First-principles data

Crystal	Symmetry	System	Method	Remark	Result	observed
orthorhombic SnSe	Pnma, no. 62	+1.2% isotropic strain within the (100) plane	GLLB-SC	-	directional harmonic mean hole mass ⟨1/mh*⟩⁻¹ 0.298 mₑ	unstrained SnSe (Pnma): hole mass = 0.35 m_e (photoemission)
Sb2SSeTe	R3m, no. 160	-	PET-MAD-S 1.6+D3(BJ) (machine-learned potential)	without LO-TO splitting	highest-frequency Γ mode without LO–TO splitting 210 cm⁻¹	-
ZrHf2Y	Pmm2, no. 25	-	DFT-PBEsol	-	a 3.246 Å; length of lattice vector b 5.130 Å; c 5.666 Å; crystallographic density Dx 9.453 g/cm^3; avg. NN distance rNN 3.144 Å; shortest center-to-vertex distance in the Hf coordination polyhedron 3.119 Å	-
NiCu2Hg	P4/mmm	-	MACE-MPA-0 (machine-learned potential)	-	volume 13.9 Å^3/atom	-
tetragonal InAgS2	-	-	DFT (LDA)	-	lowest Γ-point phonon frequency excluding acoustic modes (imaginary reported as negative) 33.05 cm⁻¹	-
ScBP2	P-3m1	at 2.5 GPa	AM05	-	DOS within ~0.2 eV of EF 0.272 states/eV per atom	-
wurtzite CdTe	P63mc	started as wurtzite	MACE-MPA-0 (machine-learned potential)	-	volume 36.9 Å^3/atom	CdTe (F-43m): volume = 34.01 Å³/atom (diffraction)
CoPtSi	Pm, no. 6	-	DFT-PBEsol	-	DOS within ~0.2 eV of EF 0.749 states/eV per atom; spin polarization around the Fermi energy -38.89 %; maximum site-projected spin moment 0.938 Bohr magnetons	-
RbNiCl3	P63/mmc	-2.25% biaxial strain in the (0001) plane	DFT-PBE	-	maximum site-projected spin moment 1.479 Bohr magnetons; ΔE vs. the undeformed cell 3.188 meV per atom; mean in-plane stress (negative in compression) -0.926 GPa	unstrained RbNiCl3 (hexagonal, P63/mmc): ordered moment = 1.5 μB (for Ni, 4.2 K)
Sn2PbSi	R3m	-	PET-OMAD-S (machine-learned potential)	-	formation enthalpy 0.22 eV/atom	-
ZrHf3S4Se4	P3m1, no. 156	(0001) biaxial strain, ε∥ = +2.4%, ε⊥ = 0	DFT-PBE	-	average electron effective mass 0.63 mₑ	-
FeGaO2Br2	-	sheet, on the lattice of FeGaO2Cl2	DFT (LDA)	doubtful	ionization potential 6.30 eV	-
PbSi3C2Ge2	P3m1, no. 156	-	DFT-PBEsol	-	DOS within ~0.2 eV of EF 0.175 states/eV per atom	-
Ti3Sn	Pm-3m	-	WC	-	electronic DOS g(EF) 1.225 states/eV per atom; average band velocity magnitude at EF 2.039 10⁵ m/s	-
W3Ti3Sb2	R32, no. 155	-	DFT-r2SCAN	-	volume 16.7 Å^3/atom	-
Y4As2S3	P-6m2	-	DFT-r2SCAN	-	Voigt–Reuss–Hill shear modulus 32.98 GPa; E_VRH 85.42 GPa; elastic tensor component C11 121.9 GPa; elastic tensor component C12 58.50 GPa; elastic tensor component C13 33.52 GPa; elastic tensor component C33 130.9 GPa	-
PdIr2	I4/mmm, no. 139	+0.8% isotropic strain within the (001) plane	PET-OMat-S (machine-learned potential)	-	lowest Γ-point phonon frequency excluding acoustic modes (imaginary reported as negative) 119.9 cm⁻¹	-
Al2Nb	I4/mmm, no. 139	under 9 GPa pressure	PET-OMAD-S (machine-learned potential)	-	volume 15.2 Å^3/atom	-
Hf3N2O3	Cmc2_1, no. 36	-	DFT-PBE	-	formation enthalpy -2.60 eV/atom	-
Nb7Zr	P2/m, no. 10	-1.5% isotropic strain within the (100) plane	SevenNet-0 (machine-learned potential)	-	volume 18.6 Å^3/atom	-
anatase-type SnO2	I4_1/amd, no. 141	-	DFT-r2SCAN	-	low-frequency dielectric constant 8.9	SnO2 (cassiterite, P42/mnm): static permittivity = 14 (natural mineral, dielectric-liquid separation method)
KLuS2	R-3m	at 0.5 GPa	DFT-PBE	-	average electron effective mass 0.53 mₑ	-
TaHfSe4	P-3m1, no. 164	+3.6% shear deformation between [11-20] and [0001]	rev-vdW-DF2	-	avg. NN distance rNN 2.635 Å; shortest center-to-vertex distance in the Ta coordination polyhedron 2.624 Å; largest Ta–ligand distance in the first coordination shell 2.630 Å	-
CaGa2Si2O8	P-3c1	-	MACE-MPA-0 (machine-learned potential)	-	formation enthalpy -2.71 eV/atom	-
TaS2	-	sheet, -1.5% biaxial strain in its plane	DFT-PBE	without LO-TO splitting	highest-frequency Γ mode without LO–TO splitting 390 cm⁻¹	-
Ti4ZrN5	I4/m, no. 87	uniaxial strain ∥ [100]: +1.2%	DFT-PBE	-	volume 10.2 Å^3/atom	-
Al4NiAg2Co	I4mm, no. 107	-	SevenNet-l3i5 (machine-learned potential)	-	bulk elastic modulus 138 GPa	-
ReMgSr2O6	Fm-3m, no. 225	+4.5% shear deformation between [001] and [110]	DFT-PBE	-	DOS within ~0.2 eV of EF 0.365 states/eV per atom; spin polarization around the Fermi energy 75.44 %; maximum site-projected spin moment 0.422 Bohr magnetons; ΔE vs. the undeformed cell 6.244 meV per atom; shearing stress 3.520 GPa	-
ZrHfO4	P2_1/m, no. 11	+1.2% isotropic strain within the (010) plane	DFT-PBE	-	a 5.310 Å; length of lattice vector b 3.575 Å; c 7.302 Å; crystallographic density Dx 7.995 g/cm^3; avg. NN distance rNN 2.070 Å; shortest center-to-vertex distance in the Hf coordination polyhedron 2.067 Å	-
Zn4CdTe5	I-4m2, no. 119	-	DFT-r2SCAN	-	average electron effective mass 0.10 mₑ	-
NiSi	Pmmn, no. 59	-	DFT-PBE	-	DOS within ~0.2 eV of EF 0.292 states/eV per atom; average band velocity magnitude at EF 5.785 10⁵ m/s	-
tetragonal NbLaO4	-	-1% isotropic strain within the (001) plane	DFT-PBE	doubtful	average electron effective mass 3.57 mₑ	-